DFT results

Crystal; Space group; Case; Method; Result; measured
In3AsSSe2; Pmn21; Sb substituting for As, 1 in 4; hybrid DFT (HSE06); "calculated largest spacing between adjacent energy levels near the Fermi level 1.023 eV; calculated E_LUMO − E_HOMO 1.023 eV"; -
In3Al2N3P2; Cm; -; hybrid DFT (HSE06); "calculated largest spacing between adjacent energy levels near the Fermi level 0.471 eV; calculated E_LUMO − E_HOMO 0.471 eV"; -
beta-cristobalite SiO2; I-42d; -; HISS; "calculated largest spacing between adjacent energy levels near the Fermi level 8.551 eV; calculated E_LUMO − E_HOMO 8.551 eV"; SiO2 (quartz, P3121): band gap 9.0 eV (approximate)
Zr2N2S; P-3m1; O replacing N (O_N), 1 out of 12; r2SCAN+rVV10; "calculated largest spacing between adjacent energy levels near the Fermi level 1.029 eV; calculated E_LUMO − E_HOMO 0.000 eV"; Zr2N2S (P63/mmc): optical gap 2.9 eV (film, nanostructure, 99 nm, ellipsometry)
SrCu2O2; I41/amd; Ca replacing Sr (Ca_Sr), 1 out of 6; r2SCAN+rVV10; "calculated largest spacing between adjacent energy levels near the Fermi level 1.947 eV; calculated E_LUMO − E_HOMO 1.947 eV"; undoped SrCu2O2 (tetragonal, I41/amd): band gap 3.3 eV (direct)
RbKMnF6; F-43m; -; DFT (r2SCAN); "calculated largest spacing between adjacent energy levels near the Fermi level 3.711 eV; calculated E_LUMO − E_HOMO 3.711 eV"; -
ZnTe; F-43m; Ge substituting for Te, 1 in 16; hybrid DFT (HSE06); calculated largest spacing between adjacent energy levels near the Fermi level 1.487 eV; undoped ZnTe (cubic, F-43m): band gap 2.26 eV (300 K)
Ga7P4As3; Imm2; Al replacing Ga (Al_Ga) (next to 3 As and 1 P), 1 out of 14; DFT-PBEsol; "calculated largest spacing between adjacent energy levels near the Fermi level 1.084 eV; calculated E_LUMO − E_HOMO 1.084 eV"; -